Calculated properties

RbHS [I4/m, No. 87] by SCAN0 → mean atomic volume 22.5 Å³ per atom
VMgO₃ [Cmcm, No. 63], (100) in-plane biaxial strain of +1.6% by DFT-PBEsol → mean atomic volume 14.2 Å³ per atom; vs lab value: unstrained VMgO3 (Cmmm): volume 13.88 Å³/atom (diffraction)